Calculated properties

SnMoTeO8 (P3m1) | GGA-PBE | conduction-band effective mass 0.50 mₑ
ZrCrSb2 (P-3m1, #164) | GGA-PBEsol (remark: not the ground state) | volume 21.9 Å³ per atom
CoFe (Cmmm, #65), +3% strain applied along the [100] axis | GGA-PBEsol | magnetization M 2.17 μ_B/atom; vs experiment: CoFe (Pm-3m): net moment = 2.42 μB/atom (at room temperature, by vibrating sample magnetometry, on an annealed powder)
FeCoNi (I4mm, #107) | MEAM (force field) (remark: without LO-TO splitting) | highest Γ-point phonon frequency 279 cm⁻¹
HfTaN2 (P4/nmm, #129) | r²SCAN | average DOS within approximately ±0.2 eV of the Fermi level 0.311 states/eV per atom
Ca2ZrFeO6 (Fm-3m, #225) | GGA-PBE (remark: doubtful) | average DOS within approximately ±0.2 eV of the Fermi level 0.343 states/eV per atom | spin polarization P close to the Fermi level -100 % | highest spin moment of any atom 1.589 Bohr magnetons
GeSi3 (P3m1, #156), +1.5% biaxial strain parallel to (0001) | LDA (remark: doubtful: the gap is so narrow that the bands may be inverted) | harmonic average of the effective mass of holes over crystal directions 0.191 mₑ
MoPb2 (I4/mmm, #139) | GGA-PBEsol | frequency of the lowest Γ-point optical mode (negative values denote imaginary frequencies) 98.50 cm⁻¹
NbW2CN2 (P3m1), at 2 GPa | LAK | calculated band gap 0.00 eV
Li6CuGa (P-6m2, #187) | optB88-vdW | volume 15.9 Å³ per atom
zinc blende BP, -1% strain applied along the [110] axis | PBE+D3(BJ) | volume 11.6 Å³ per atom; vs experiment: unstrained BP (F-43m): volume = 11.68 Å³/atom (diffraction)
GaAlNP (R3m, #160) | r²SCAN | volume 15.3 Å³ per atom
CsCl-type LaAg | r²SCAN | lattice parameter a 3.816 Å | ρ 7.373 g/cc | ⟨d_NN⟩ 3.305 Å; vs experiment: a = 3.815 Å (295 K)
Ba2H6CoO6 (P2_1/c, #14) | SevenNet-l3i5 (machine-learned potential) | volume 11.1 Å³ per atom; vs experiment: volume = 10.73 Å³/atom (298 K, diffraction)
Ba2BiIrO6 (Fm-3m, #225) | GGA-PBEsol | calculated band gap 0.00 eV
GaAlB2N4 (Pmm2) | PBE+D3(BJ) | lattice parameter a 2.939 Å | lattice parameter b 5.254 Å | cell parameter along the c axis 5.083 Å | ρ 3.689 g/cc | ⟨d_NN⟩ 1.688 Å
Rb2CuAsCl6 (P-3m1, #164) | PET-OMat-S (machine-learned potential) | frequency of the lowest Γ-point optical mode (negative values denote imaginary frequencies) -53.12 cm⁻¹
RuCo2NiSi8 (Pmmm), +0.75% biaxial strain in the (001) plane | GFN1-xTB (tight binding) | strain-induced change in total energy 1.093 meV per atom | average in-plane stress (tensile positive) 1.549 GPa
SnGeTe2 (R-3m, #166) | r²SCAN | volume 29.4 Å³ per atom
Zn2SnGeO6 (R3, #146), -4.5% biaxial strain parallel to (0001) | HSE06@PBE | calculated band gap 3.09 eV
Ni3Si5Bi (P3m1, #156) | GGA-PBEsol | ρ 6.435 g/cc | ⟨d_NN⟩ 2.336 Å | lattice parameter a 3.812 Å | cell parameter along the c axis 10.78 Å | average distance from the Bi site to its 10 nearest neighbors 3.034 Å
MnFeBr6 (R3, #146) | LDA | highest spin moment of any atom 3.761 Bohr magnetons
SnSi3O8 (Cmmm), +2.25% shear strain between [010] and [001] | SevenNet-0 (machine-learned potential) | strain-induced change in total energy 1.511 meV per atom | τ 2.364 GPa
NbWN2Br2 (P-6m2, #187) | PET-OMat-S (machine-learned potential) | volume 16.1 Å³ per atom